Simulation summary

Compound	Space group	System	Method	Remark	Result	experiment
V3N2	R-3c, rhombohedral	-	DFT-r2SCAN	-	electrical resistivity of a square nanowire 8 nm wide at 300 K (r2SCAN, with any SOC correction) 65.8 μΩ-cm; Drude relaxation time at 300 K 7.69 fs; ρph(77 K) from Ziman's formula (r2SCAN, with any SOC correction) 4.04 μΩ-cm; intraband plasma energy at the r2SCAN level 3.41 eV; phonon-limited TCR at 300 K (r2SCAN, including any SOC correction) 0.436 % per K; maximum-to-minimum directional resistivity ratio from r2SCAN with any spin-orbit coupling correction 1.05	-
PtGe2	Pnnm, orthorhombic	-	DFT-r2SCAN	-	enthalpy of formation -0.33 eV atom⁻¹	-
Hg2SnSiP4	I-4, tetragonal	(110) surface	DFT-r2SCAN	-	specific surface energy 0.78 J/m^2	-
Sc2GeO5	C2/c, monoclinic	-	an optimally tuned hybrid (PBE-based, with a spin-orbit correction)	-	computed difference between the minimum direct gap and the fundamental gap with the optimally tuned hybrid functional 0.00 eV	-
FeAsTe	P21/c	-	perturbation theory (r2SCAN)	-	optical dielectric constant (AMSET input) 21.3	-
ordered Mg0.75Cd0.25O	Cm, monoclinic	-	DFT-r2SCAN	-	enthalpy of formation -2.41 eV atom⁻¹	-
ScZr2Bi	P4_2/mmc, tetragonal	-	DFT-r2SCAN	-	cell volume per atom 23.2 Å³/atom	-
LiVCl4	P2/c, monoclinic	-	r2SCAN+rVV10	-	theoretical density 2.64 g/cm^3; energy above the lowest-energy combination of other phases 1 meV/atom; cohesive energy 3.79 eV atom⁻¹	-
Ti8Nb	I4/mmm, tetragonal	-	r2SCAN+rVV10	-	bulk elastic modulus 120 GPa	-
Ni2TiSi	P6_3/mmc, hexagonal	(11-20) surface, non-spin-polarized	DFT-r2SCAN	-	specific surface energy 2.44 J/m^2	-
BaSi	Cmcm, orthorhombic	-	r2SCAN+rVV10	-	bulk elastic modulus 37 GPa	-
LaGe	Cmcm	-	DFT-r2SCAN	-	phonon-limited resistivity at 300 K along the most conductive direction (r2SCAN, with any spin-orbit correction) 54.49 μΩ-cm	-
CaSeO3	Pnma, orthorhombic	-	DFT-r2SCAN	-	enthalpy of formation -2.02 eV atom⁻¹	-
SrBON	P2_1/c, monoclinic	-	DFT-r2SCAN	-	enthalpy of formation -2.18 eV atom⁻¹	-
In2SnTe	I-42d, tetragonal	-	Meep, on r2SCAN+rVV10 with the gap of HSE06	-	WGP ER (λ = 365 nm) 31.3 dB; optical transmission through the wire-grid polarizer (WGP) at 365 nm 65 %	-
Zr4SiC3	P63/mmc	(10-12) surface	DFT-r2SCAN	-	specific surface energy 2.30 J/m^2	-
Ba2GeSe	Cmcm, orthorhombic	-	DFT-r2SCAN	-	bulk elastic modulus 33 GPa	-
NaNi2H3S2O10	C2/m, monoclinic	-	r2SCAN+U	-	theoretical density 3.46 g/cm^3; energy above the lowest-energy combination of other phases -8 meV/atom	-
chalcopyrite BeSiAs2	-	-	DFT-HSE06	-	computed VBM–CBM gap 1.64 eV	-
LiYMo2O8	I-4, tetragonal	(114) surface	DFT-r2SCAN	perhaps lowered by a distortion	specific surface energy 0.62 J/m^2	-
HgZn2Te3	Imm2, orthorhombic	-	DFT-HSE06	-	cell volume per atom 30.9 Å³/atom	-
BaLa2PdO5	P4/mbm	-	Boltzmann equation in r2SCAN	-	relative coherence contribution to the lattice thermal conductivity at 300 K (BTE, r2SCAN) 16.96 %; ratio of κL in the most conductive direction to that in the least conductive at 300 K (Boltzmann transport, r²SCAN) 1.00; κ_lat along the lowest-conductivity axis (T = 300 K, BTE, r²SCAN) 2.59 W/m-K; ⟨Γ/ω⟩ (phonon BTE, r2SCAN, 300 K) 2.93 %; lattice thermal conductivity (κxx + κyy + κzz)/3 at 300 K in r2SCAN 2.59 W/m-K	-
In5P3S3	Cm, monoclinic	-	DFT-r2SCAN	-	enthalpy of formation -0.52 eV atom⁻¹	-
rock-salt ThC	Fm-3m	-	DFT-r2SCAN	-	intraband plasma energy at the r2SCAN level 3.42 eV; electrical resistivity of a square nanowire 8 nm wide at 300 K (r2SCAN) 74.7 μΩ-cm; electrical resistivity due to phonon scattering at 77 K, calculated with Ziman's formula and the r2SCAN functional 5.98 μΩ-cm; r2SCAN Drude scattering time τ at 300 K 7.9 fs; temperature coefficient of resistivity (TCR) due to electron-phonon scattering at 300 K 0.393 % per K; ρ_max/ρ_min over crystal directions in r2SCAN 1.00	-
CsO3	P21/c	-	r2SCAN+U	-	enthalpy of formation -0.79 eV atom⁻¹	-
YZr2Sn	Fm-3m, cubic	-	DFT-r2SCAN	the magnetic order is undecided	maximum magnetic moment on an individual atom 0.40 μ_B; μ0M 0.00 T; magnitude of the spin polarization at the Fermi level 0.00 %; energy advantage of parallel spin alignment over the best alternative arrangement -2 meV per magnetic atom	-
B1 CaO	-	-	r2SCAN, at 300 K with vibrations	-	V(300 K) from r2SCAN with phonon contributions 13.97 Å³/atom	volume 13.91 Å³/atom (diffraction)
V2Mn3Ga	P-3m1, trigonal	-	DFT-r2SCAN	-	bulk elastic modulus 90 GPa	-
AsTeSe	C2/m, monoclinic	-	HSE06, intrinsic part, bands filled at 300 K	-	HSE06 SHC -1 ħ/e S/cm; σSH (HSE06, spin ∥ spin current) 7 ħ/e S/cm	-
Ag2SnCl6	R-3, rhombohedral	-	Boltzmann equation in r2SCAN+rVV10	relaxed again to a c axis 15% shorter than its try's	⟨Γ/ω⟩ (phonon BTE, r2SCAN, 300 K) 13.20 %	-
Sc4Ni4Ge7	I4/mmm	-	DFT-r2SCAN	-	bulk elastic modulus 130 GPa	-
stannite CuZn2InS4	I-42m	-	r2SCAN+rVV10	-	theoretical density 4.51 g/cm^3; energy above the lowest-energy combination of other phases 5 meV/atom; cohesive energy 3.59 eV atom⁻¹	-